r2SCANh run on InSc2N3 (space group Immm), uniaxial ε_[100] = +3%, ε_⊥ = 0 finished: calculated minimum direct band gap = 2.774 eV
HSE06 run on FeCeGe3 (space group I4mm), P = 7.5 GPa finished: lowest q = 0 optical phonon frequency ν_opt (minus sign if imaginary) = 117.8 cm-1
MACE-MPA-0 (machine-learned potential) run on Zr3Sr2O8 (space group C2/m) finished: bulk modulus B = 98 GPa
r²SCAN run on Cd4SSe3 (space group R3m), +2% biaxial strain in the (0001) plane, other dimensions held (remark: without LO-TO splitting) finished: ω_max(Γ) = 262 cm-1
optB88-vdW run on PbIrRuO6 (space group P312), P = 8 GPa finished: volume = 12.6 Å³/atom
r²SCAN run on SnVMg (space group P4/nmm), P = 4 GPa finished: DOS near E_F (about ±0.2 eV) = 0.570 states/eV per atom
HSE06+D3(BJ) run on copper(I) iodide (space group Cmme) finished: calculated band-gap energy = 2.89 eV [experimental value: CuI (sphalerite, F-43m): band gap 2.95 eV (298 K, direct)]
PET-OMat-S (machine-learned potential) run on Ir5Ti (space group Cmmm) finished: E_f = -0.45 eV per atom
PET-OMAD-S (machine-learned potential) run on AlInTe2 (space group C2/m) finished: volume = 35.4 Å³/atom
PET-OMat-S (machine-learned potential) run on NiW (space group Pmma) finished: volume = 13.3 Å³/atom
PET-OMAD-S (machine-learned potential) run on Ir4Sb4Se3S (space group R3) finished: volume = 19.3 Å³/atom
DD-r2SCANH run on Cd2Ge2AsP3 (space group C2), +2% uniaxial strain along [100] finished: calculated band-gap energy = 1.29 eV
r²SCAN run on Zr2LaN3 (space group I4/mmm) finished: DOS near E_F (about ±0.2 eV) = 0.272 states/eV per atom, intraband plasma frequency ω_p (isotropic average) = 5.326 eV, basal-plane Drude plasma energy ħω_p = 5.538 eV, ħω_p,c = 4.876 eV, direction-averaged ρλ = 13.36 10⁻¹⁶ Ω m², basal-plane ρλ = 13.06 10⁻¹⁶ Ω m²
GFN1-xTB (tight binding) run on CuPt-ordered InAlP2 (space group R3m), -3% biaxial strain in the (0001) plane finished: lowest q = 0 optical phonon frequency ν_opt (minus sign if imaginary) = 45.89 cm-1
r2SCAN+rVV10 run on InAg2 (space group Fd-3m) finished: E_f = 0.04 eV per atom
r²SCAN run on Hg4SeS3 (space group Amm2) finished: E_f = -0.20 eV per atom
HSE06 run on Rb2AuBi (space group Cmcm), on the lattice of Rb2AgBi finished: calculated minimum direct band gap = 1.349 eV
SOGGA run on yttrium niobate (space group I41/amd) (remark: doubtful: it includes the strain energy of another functional's geometry) finished: E_f = -3.10 eV per atom
WC run on B19 VPt (space group Pmma), +1.5% uniaxial strain along [001] finished: DOS near E_F (about ±0.2 eV) = 1.011 states/eV per atom, average v_F = 3.096 10⁵ m/s
PET-MAD-S 1.6 (machine-learned potential) run on K2GeBr4 (space group C2/m) finished: volume = 31.9 Å³/atom
PBEsol run on Zn2HgMg2Se5 (space group I-4m2), P = 1.5 GPa finished: volume = 24.4 Å³/atom
r²SCAN run on In2Ga2As2PSb (space group P2) finished: ⟨d⟩ from the In site to its 4 NNs = 2.649 Å
r²SCAN run on AlCuCo (space group I4mm), -2.4% axial strain in the [110] direction finished: volume = 11.5 Å³/atom
r²SCAN run on TlSe-type InGaTe2 (space group I4/mcm), -1% biaxial strain in the (110) plane (remark: doubtful: differences from other cells or methods may come from unequal k-meshes, smearings or other settings) finished: lowest q = 0 optical phonon frequency ν_opt (minus sign if imaginary) = -56.32 cm-1
PBEsol run on BaRbBO3 (space group C2/m) finished: conduction-band effective mass = 0.56 m_e
PBEsol run on distrontium cuprate (space group Immm), under biaxial strain of -1% in the (010) plane finished: volume = 14.0 Å³/atom [experimental value: unstrained Sr2CuO3 (Immm): volume 14.54 Å³/atom (diffraction)]
SevenNet-l3i5 (machine-learned potential) run on AlGaB2As4 (space group Amm2) finished: E_f = -0.07 eV per atom
PBEsol+U run on BiYMn2O6 (space group R3), in the Mg2YBiO6 lattice finished: magnetic moment per atom = 0.80 Bohr magnetons per atom
r²SCAN run on InSiP (space group R3m) finished: calculated minimum direct band gap = 1.146 eV
PBEsol run on LiFeHf2O6 (space group R3) finished: elastic modulus C44 = 48.07 GPa, maximum local spin moment = 3.893 μB, ν_VRH = 0.311, v_L (polycrystal) = 5.362 km s⁻¹, transverse wave speed c_T in a polycrystalline solid = 2.807 km s⁻¹, θ_D from the mean sound velocity = 417.0 K
PET-OMAD-S (machine-learned potential) run on InTi3N (space group Pmmm) finished: lowest q = 0 optical phonon frequency ν_opt (minus sign if imaginary) = 111.2 cm-1
MS-B86bl run on LiRhNiIn (space group F-43m) finished: DOS near E_F (about ±0.2 eV) = 0.407 states/eV per atom, average v_F = 5.332 10⁵ m/s